{"formula": "Cu₂KO₂", "sg": "Cmcm, #63", "xc": "r²SCAN", "crystal density [g/cm3]": 4.65, "ΔE vs. competing phases [meV/atom]": -9, "atomization energy per atom [eV/atom]": 3.83}
{"formula": "PdCuKSe₅", "sg": "P2₁/m, #11", "xc": "r2SCAN+rVV10", "net magnetization [μB/atom]": 0.0}
{"formula": "CdCsClF₂", "sg": "P4/mmm, #123", "xc": "r²SCAN", "volume per atom [Å^3/atom]": 22}
{"formula": "ReRbN₃Cl₅", "sg": "Immm, #71", "case": "element: Re", "xc": "r2SCAN+U+V", "average linear-response Hubbard U (r2SCAN) [eV]": 3.08, "average metal–ligand intersite Hubbard V from linear response (r2SCAN) [eV]": 0.30}
{"formula": "Ag2TeCl6", "sg": "P-31m", "xc": "an optimally tuned hybrid with spin-orbit coupling", "calculated band-gap energy [eV]": 2.6}
{"formula": "Mn₂Gd₂I", "sg": "P6₃/mmc, #194", "xc": "r2SCAN+rVV10", "volume per atom [Å^3/atom]": 25}
{"formula": "Au₃Tm", "sg": "Pmmn, #59", "xc": "r²SCAN", "remark": "4f moments left out", "net magnetization [μB/atom]": 0.0}
{"formula": "NbRb₂Br₄F₂", "sg": "C2/m, #12", "xc": "r2SCAN+rVV10", "net magnetization [μB/atom]": 0.0}
{"formula": "HoBS₃", "sg": "P6₃/m, #176", "xc": "r2SCAN+rVV10", "crystal density [g/cm3]": 4.15, "ΔE vs. competing phases [meV/atom]": 125}
{"formula": "Zr₄SiSb₂", "sg": "I4/mcm, #140", "xc": "GGA-PBE", "calculated band-gap energy [eV]": 0.0}
{"formula": "TiOF2", "sg": "P3121", "xc": "GGA-PBE", "ΔE_f [eV/atom]": -3.3}
{"formula": "Bi₃MgSm₅", "sg": "P6₃/mcm, #193", "xc": "r²SCAN", "crystal density [g/cm3]": 8.90, "ΔE vs. competing phases [meV/atom]": 90, "DOS at E_F [per eV per atom]": 0.95}
{"formula": "CaSiO₄H₂", "sg": "Cc, #9", "xc": "r2SCAN+rVV10", "net magnetization [μB/atom]": 0.0}
{"formula": "TiCu₂K₂Se₄", "sg": "P222, #16", "xc": "r²SCAN", "ΔE_f [eV/atom]": -1.1}
{"formula": "VMn₂O₄", "sg": "P-1, #2", "xc": "r²SCAN", "net magnetization [μB/atom]": 0.4}
{"formula": "LiNdTeS", "sg": "R-3m", "case": "(0001) surface", "xc": "r²SCAN", "γ_surf [J/m2]": 0.2}
{"formula": "NdCrO3", "sg": "Pnma", "xc": "r2SCAN+U", "volume per atom [Å^3/atom]": 12, "lab value": "volume 11.43 Å³/atom (diffraction)"}
{"formula": "HfInF₇", "sg": "Amm2, #38", "xc": "HSE", "volume per atom [Å^3/atom]": 16}
{"formula": "zircon-type CrSmO₄", "xc": "GGA-PBE", "ΔE_f [eV/atom]": -2.6}
{"formula": "Rb2Os2Mo6O27", "sg": "P-3", "xc": "r2SCAN+U", "net magnetization [μB/atom]": 0.0}
{"formula": "AuTlSe₂", "sg": "P4/mbm, #127", "xc": "r2SCAN+rVV10", "ΔE_f [eV/atom]": -0.2}
{"formula": "SrRbBr₃", "sg": "Cmcm, #63", "xc": "HSE", "calculated band-gap energy [eV]": 5.7}
{"formula": "MnCl₃", "sg": "R-3, #148", "xc": "r2SCAN+U", "volume per atom [Å^3/atom]": 22}
{"formula": "PdK₂ICl₄", "sg": "P2₁/c, #14", "xc": "HSEsol", "volume per atom [Å^3/atom]": 30}